- Ti2TaC3 in C2/m, monoclinic: r²SCAN energy of formation -0.94 eV/atom
- MgPtBi in F-43m, cubic: r2SCAN+rVV10 energy of formation -0.57 eV/atom
- Cs3Ba2Ca8Ge4As2 in I4/mmm: r2SCAN+rVV10 energy of formation -0.77 eV/atom
- TiAs in P6_3/mmc, hexagonal: LAK energy of formation -0.89 eV/atom
- CsLa2AgSe4 in Cmcm, orthorhombic: r²SCAN energy of formation -1.83 eV/atom
- AlP in Pbca, orthorhombic: r²SCAN energy of formation -0.67 eV/atom; vs expt.: AlP (zincblende, F-43m): formation enthalpy -164.4 kJ/mol, or -0.8519 eV/atom (298.15 K)
- TiNbTe4 in C2/m, monoclinic, non-spin-polarized: r2SCAN+D4 energy of formation -0.69 eV/atom
- Li24CuZn7P4 in P3m1, trigonal: GGA-PBEsol energy of formation -0.38 eV/atom
- CsAuSn15Te15 in P1, triclinic: r²SCAN energy of formation -0.27 eV/atom
- Ta4InC3 in P6_3/mmc, hexagonal: r²SCAN energy of formation -0.61 eV/atom
- Re25Co3B12 in Pm, monoclinic: r²SCAN energy of formation -0.24 eV/atom
- InTe in P6_3/mmc, hexagonal: r²SCAN energy of formation -0.48 eV/atom; vs expt.: InTe (I4/mcm): formation enthalpy -17.2 kcal/mol, or -0.373 eV/atom (298 K)
- Be2SiO4 in R-3, rhombohedral: r²SCAN energy of formation -3.01 eV/atom; vs expt.: formation enthalpy -3.134 eV/atom (298 K, NIST-JANAF thermochemical tables)
- RbY3(CN2)5 in Pnna, orthorhombic: r²SCAN energy of formation -0.90 eV/atom
- Ti3W10C13 in P-6, hexagonal: r²SCAN energy of formation -0.13 eV/atom
- GdZn6Sn5Sb2As9S in P1: r2SCANh energy of formation -0.34 eV/atom